First-principles data

VFeC in P3m1 was studied in PBEsol (remark: doubtful), where its net moment equals 0.35 μB per atom. PtSn2 in I4/mmm (on the lattice of PtBi2) was studied in PBEsol, where its density of states within about 0.2 eV of the Fermi level equals 0.550 states/eV per atom and its mean Fermi velocity equals 7.653 10⁵ m/s. ordered LiCl0.5Br0.5 in R-3m was studied in PBEsol, where its theoretical smallest direct gap equals 5.054 eV. Within PBE, ordered InGa0.5Al0.5Se3 in P-6m2 is found to have a bulk modulus of 57 GPa. Within PBE, antiperovskite Cr3GaN in Pm-3m is found to have a lattice constant a of 3.822 Å, a density of 7.130 g/cm³, a mean distance to the nearest neighbour of 2.069 Å, a shortest distance from Cr to its first shell of neighbours of 1.911 Å and a longest distance from Cr to its first shell of neighbours of 1.911 Å. In experiments on Cr3GaN (Pm-3m), a = 3.876 Å (perovskite). HfZrTiSiO8 in P2 (biaxially strained by +1% in the (100) plane) was studied in r²SCAN, where its theoretical smallest direct gap equals 3.074 eV. cubic CsGeI3 in Pm-3m was studied in LDA (remark: doubtful: it includes the strain energy of another functional's geometry), where its energy relative to the P4/mbm structure equals 11.55 meV/atom. Within PBEsol, In5Ga2PAs6 in R3m (+1.5% biaxial strain in the (0001) plane, other dimensions held) is found to have a mean distance to the nearest neighbour of 2.566 Å, a shortest distance from As to its first shell of neighbours of 2.467 Å and a longest distance from As to its first shell of neighbours of 2.655 Å. Co2B in I4/mcm was studied in LDA, where its density of states within about 0.2 eV of the Fermi level equals 1.103 states/eV per atom, its spin polarisation near the Fermi level equals -48.09 % and its largest spin moment on one atom equals 0.833 μB. Experiment gives it an ordered moment of 0.764 μB (for Co, saturation magnetization). Within PBEsol, ordered ZnS0.5Te0.5 in P3m1 (remark: without LO-TO splitting) is found to have a top optical phonon of 299 cm⁻¹. BaSnHf2O6 in Pmm2 was studied in PBE0@PBE, where its theoretical band gap equals 4.91 eV. orthorhombic NaTaO3 in Pnma (-1% strain applied along the [001] axis) was studied in PBE (remark: without LO-TO splitting), where its top optical phonon equals 917 cm⁻¹. Within HSE06@PBE, ordered MgGe0.5Si0.5N2 in Pc is found to have a theoretical band gap of 4.78 eV. CoNiGeSi in P21 (biaxially strained by -1% in the (001) plane) was studied in PBEsol, where its density of states within about 0.2 eV of the Fermi level equals 0.432 states/eV per atom, its energy relative to the unstrained cell equals 2.102 meV/atom and its mean in-plane stress, positive in tension equals -2.795 GPa. Within PET-OMAD-S (machine-learned potential), InGa5NAs5 in P3m1 is found to have a bulk modulus of 68 GPa. Within PBE+D3(BJ), BiPSeTe2 in R3m is found to have a volume of 27.1 Å³ per atom. Within r²SCAN, In2GaAlS6 in P-6m2 (remark: without LO-TO splitting) is found to have a top optical phonon of 445 cm⁻¹. Within PBE, a sheet of SnSSe is found to have a theoretical smallest direct gap of 0.912 eV. MnB2 in P6/mmm (biaxially strained by -0.8% in the (0001) plane) was studied in LDA, where its density of states within about 0.4 eV of the Fermi level equals 0.338 states/eV per atom and its largest spin moment on one atom equals 1.950 μB. In experiments on unstrained MnB2 (P6/mmm), the ordered moment is 2.6 μB (powder, for Mn, neutron diffraction). ZnTe in F-43m (biaxially strained by -1.5% in the (001) plane) was studied in PBE+D3, where its volume equals 28.5 Å³ per atom. Experimentally, unstrained ZnTe (F-43m) has a volume of 28.22 Å³/atom (diffraction). ordered Ge0.25Si0.75O2 in C2 (biaxially strained by -0.75% in the (001) plane) was studied in PBEsol, where its volume equals 14.5 Å³ per atom. PbZnSe2 in R-3m (biaxially strained by -1.2% in the (0001) plane) was studied in PBEsol, where its strain normal to the (0001) plane equals 1.165 %. Sc4AlGaN6 in C2/m (+0.8% biaxial strain in the (001) plane) was studied in PBEsol, where its volume equals 10.6 Å³ per atom. MgZnSiGeO6 in R3 was studied in PET-OMat-S+D3(BJ) (machine-learned potential), where its volume equals 9.5 Å³ per atom. Within PBEsol, W2Mo in P-3m1 (biaxially strained by -1.5% in the (0001) plane) is found to have a lattice constant a of 4.384 Å, a lattice constant c of 2.763 Å, a density of 16.74 g/cm³, a mean distance to the nearest neighbour of 2.692 Å, a shortest distance from Mo to its first shell of neighbours of 2.692 Å and a longest distance from Mo to its first shell of neighbours of 2.763 Å. Within AM05, Cs2SnCdI6 in P4/m ((100) biaxial strain, ε∥ = +1.5%, ε⊥ = 0) is found to have a theoretical band gap of 0.74 eV. Hf3Si3N8 in R3 was studied in LDA, where its theoretical band gap equals 2.63 eV. Ga2Cu in P4/mmm was studied in RPBE, where its density of states within about 0.2 eV of the Fermi level equals 0.361 states/eV per atom. Within LDA, CoNi3Si8 in Cmmm (+4.5% uniaxial strain along [010]) is found to have a density of states within about 0.4 eV of the Fermi level of 0.222 states/eV per atom. Within rev-vdW-DF2, CuAlSe2 in Amm2 is found to have an energy of formation of -0.37 eV per atom. Within MEAM (force field), Co4Pd in Cmcm (+1.5% uniaxial strain along [100]) is found to have an energy relative to the unstrained cell of 2.498 meV/atom and a uniaxial stress, positive in tension of 4.396 GPa. wurtzite ZnSe in P63mc was studied in PBEsol (remark: without LO-TO splitting), where its top optical phonon equals 213 cm⁻¹. As measured, ZnSe (zinc blende, F-43m) has a highest zone-centre phonon of 205 cm⁻¹ (powder, 300 K, Raman scattering).